First-principles data

formula & symmetry & measured & theory & remark & E$_f$ [eV atom⁻¹] \\
\hline
NbW2Si6 & C2/m & - & PET-MAD-S 1.6 (machine-learned potential) & - & -0.36 \\
NiPd$_2$PtSi$_4$ & No. 6 & - & TPSS & doubtful: it includes the strain energy of another functional's geometry & -0.53 \\
CaMg & No. 221 & - & PET-OMat-S (machine-learned potential) & - & -0.07 \\
Al$_8$Ir$_3$Ti & No. 65 & - & MACE-MPA-0 (machine-learned potential) & - & -0.49 \\
GeMg$_2$O$_6$Sn & No. 9 & - & DFT-LDA & doubtful: it includes the strain energy of another functional's geometry & -2.28 \\
Mg$_3$O$_4$Zn & No. 10 & - & SevenNet-0 (machine-learned potential) & - & -2.39 \\
Sb4N5 & I4/m & - & DFT (PBEsol) & - & 0.74 \\
CoFe$_3$NiPt & No. 99 & - & MACE-MPA-0 (machine-learned potential) & - & -0.06 \\
WReS4 & P-6m2 & - & PET-OMat-S (machine-learned potential) & doubtful: it includes the strain energy of another functional's geometry & -0.54 \\
Ba$_2$O$_6$TiZr & No. 123 & - & DFT (PBEsol) & - & -3.29 \\
HfS$_2$Se$_2$Ti & No. 5 & - & PET-OMat-S (machine-learned potential) & - & -1.05 \\
N$_5$Ti$_3$Zr$_2$ & No. 12 & - & SCAN & doubtful: it includes the strain energy of another functional's geometry & -1.94 \\
ZrNb3WC5 & R3m & - & DFT (PBE) & - & -0.53 \\
Cs2Sn2PtS4 & Fmmm & - & DFT (PBEsol) & - & -0.59 \\
VTiNbO6 & Cm & - & revPBE & doubtful: it includes the strain energy of another functional's geometry & -2.49 \\
As$_3$O$_8$Y & No. 8 & - & MACE-MPA-0 (machine-learned potential) & - & -1.69 \\
CNRuTa & No. 174 & - & r2SCAN meta-GGA & - & 0.01 \\
O$_4$Sc$_4$SeTe & No. 65 & - & r2SCAN meta-GGA & - & -3.10 \\
CoCu & No. 141 & - & DFT (PBEsol) & doubtful: it includes the strain energy of another functional's geometry & 0.17 \\
GaNiPd$_2$ & No. 25 & - & DFT (PBE) & - & -0.28 \\
Al$_3$Ga$_2$N$_8$Sc$_3$ & No. 8 & - & WC & doubtful: it includes the strain energy of another functional's geometry & -1.26 \\
MgZn2O3 & Imm2 & - & LAK & doubtful: it includes the strain energy of another functional's geometry & -2.17 \\
O$_5$SbTa & No. 107 & - & DFT (PBE) & - & -1.91 \\
AgTi & No. 221 & AgTi (P4/nmm): formation enthalpy -3.199 kJ/mol (powder, direct synthesis calorimetry) & r2SCAN meta-GGA & - & 0.10 \\
BiFeLiNbO$_6$ & No. 6 & - & DFT (PBEsol) & - & -1.91 \\
SnO2 & P3221 & SnO2 (tetragonal, P42/mnm): formation enthalpy -580.7 kJ/mol (298 K) & r2SCAN meta-GGA & doubtful: it includes the strain energy of another functional's geometry & -1.49 \\
Ba$_2$Hf$_3$O$_9$Sr & No. 65 & - & TPSS & doubtful: it includes the strain energy of another functional's geometry & -3.46 \\
SrFe2TiO6 & R32 & - & DFT (PBEsol) & not the ground state & -2.03 \\
Ge$_4$Pt & No. 125 & - & MACE-MPA-0 (machine-learned potential) & - & -0.09 \\
HgSTeZn & No. 123 & - & DFT (PBEsol) & - & -0.08 \\
BaO$_6$ScSrTa & No. 131 & - & DFT (PBEsol) & - & -3.29 \\
PbAs2CSe5 & P3m1 & - & DFT-LDA & - & 0.40 \\